BiNbSi2 (No. 186); r2SCAN+D3(BJ); density of states N(E) averaged over approximately EF ± 0.2 eV: 0.423 states/eV per atom
SiGeN2F2 (Cmmm), at 3 GPa; HSE06@PBE; calculated minimum direct energy gap: 3.081 eV
CuSe2O5 (No. 15), +0.75% equibiaxial strain in (010); LDA+U (remark: not the ground state); net spin moment: 0.0 μB per atom
TaNbO5 (P21/m), +1.5% biaxial strain in the (001) plane; HSE06@PBE; calculated minimum direct energy gap: 3.794 eV
layered perovskite K2MnF4, -1% equibiaxial strain in (001); DFT (PBEsol); a-axis lattice constant: 4.116 Å; cell length c: 13.21 Å; mass density: 3.102 g/cc; mean nearest-neighbour distance: 2.219 Å; shortest K–X distance (X in the first shell): 2.575 Å; maximum first-shell bond length around potassium: 2.916 Å [experiment: unstrained K2MnF4 (K2NiF4 type, I4/mmm): a = 4.174, c = 13.272 Å, density 3 g/cm³ (pycnometry)]
sulphotsumoite (Bi3Te2S), -2.4% equibiaxial strain in (0001), other strain components zero; hybrid DFT (HSE06) (remark: doubtful: the gap is so narrow that the bands may be crossed or inverted); calculated minimum direct energy gap: 0.242 eV
BN (No. 187), -1.5% [11-20] uniaxial strain; GFN1-xTB (tight binding) (remark: without LO-TO splitting); highest Γ-point phonon frequency: 1297 cm⁻¹ [experiment: unstrained BN (hexagonal layered (h-BN), P63/mmc): highest zone-centre phonon 1365 cm⁻¹ (powder, Raman spectroscopy)]
Na4MnSiF12 (No. 166); DFT (LDA) (remark: doubtful); electron effective mass m*: 7.52 m0
Mn3IrN (No. 221), +1% equibiaxial strain in (001); DFT (PBE) (remark: doubtful); calculated Eg: 0.0 eV
Cd4SSe2Te (P3m1), +1.5% biaxial strain in the (0001) plane; DFT (r2SCAN); ε⊥ (normal to the (0001) plane): -1.325 %
TiO2-II (Pbcn), -1.5% biaxial strain in the (010) plane; GFN1-xTB (tight binding); directional harmonic mean hole mass ⟨1/mh*⟩⁻¹: 1.182 m0; E_strained − E_unstrained: 3.747 meV atom⁻¹; direction-averaged in-plane stress σip (positive for tension): -4.463 GPa [experiment: unstrained TiO2 (anatase, I41/amd): hole mass 0.8 m_e (298 K)]
TaWSSe3 (No. 6), -1.5% [100] uniaxial strain; r2SCAN+D3(BJ); a-axis lattice constant: 5.713 Å; b: 3.354 Å; cell length c: 12.87 Å; mass density: 8.538 g/cc; mean nearest-neighbour distance: 2.486 Å; shortest W–X distance (X in the first shell): 2.407 Å
Fe5Co4Ni (P4/mmm); EAM (force field); elastic tensor component C44: 123.7 GPa; polycrystalline Poisson's ratio ν (Hill average): 0.339
RuCoPtSi6 (No. 44); PET-OMat-S (machine-learned potential) (remark: doubtful: it relaxed to a cell whose proportions differ from the given one's by over 8%); GH: 55.43 GPa; Hill-averaged Young's modulus: 147.9 GPa; polycrystalline Poisson's ratio ν (Hill average): 0.334; aggregate compressional wave velocity VP: 5.789 km s⁻¹; vt (polycrystal): 2.888 km s⁻¹; θD^el: 395.3 K
CuPt-ordered GaAlAs2 (No. 160); DFT (PBE) (remark: doubtful); low-frequency dielectric constant: 15
Zr3NbC4 (No. 221); optB88-vdW (remark: doubtful: it includes the strain energy of another functional's geometry); formation energy from the elements: -1.0 eV per atom
Cu4In3GaO8 (P2/m), +1% uniaxial strain along [100]; DFT (LDA) (remark: doubtful: the gap is so narrow that the bands may be inverted); directional harmonic mean hole mass ⟨1/mh*⟩⁻¹: 1.426 m0
CoPt2NiGe4 (No. 6); SevenNet-l3i5 (machine-learned potential) (remark: without LO-TO splitting); highest Γ-point phonon frequency: 250 cm⁻¹
TiNiGeSi (No. 31), [001]–[100] shear strain: +4.5%; PET-OMAD-S (machine-learned potential); E_strained − E_unstrained: 3.345 meV atom⁻¹; shearing stress: 1.888 GPa
Mg5ZnO6 (C2/m); DFT (PBEsol); directional harmonic mean hole mass ⟨1/mh*⟩⁻¹: 1.652 m0
CdTe, -2.4% [111] uniaxial strain; DFT (r2SCAN); a-axis lattice constant: 6.538 Å; mass density: 5.709 g/cc; mean nearest-neighbour distance: 2.820 Å; shortest Te–X distance (X in the first shell): 2.820 Å; maximum first-shell bond length around tellurium: 2.835 Å; strain averaged over the two transverse directions: 0.714 % [experiment: unstrained CdTe (zincblende, F-43m): density 5.87 g/cm³; unstrained CdTe (β, cubic, F-43m): a = 6.48 Å]
InSbSe2Te (R3m); r2SCAN+D3(BJ) (remark: without LO-TO splitting); highest Γ-point phonon frequency: 197 cm⁻¹
Hf3ZrSe8 (No. 12), -2.4% equibiaxial strain in (100); PBE+D3(BJ); a-axis lattice constant: 25.28 Å; b: 3.635 Å; cell length c: 6.282 Å; mass density: 7.475 g/cc; mean nearest-neighbour distance: 2.650 Å; shortest Se–X distance (X in the first shell): 2.648 Å
BiCl3, free-standing 2D crystal, uniaxial strain εyy = -1.6%, y in-plane and ⊥ shortest lattice vector; DFT (PBE); electron effective mass m*: 0.79 m0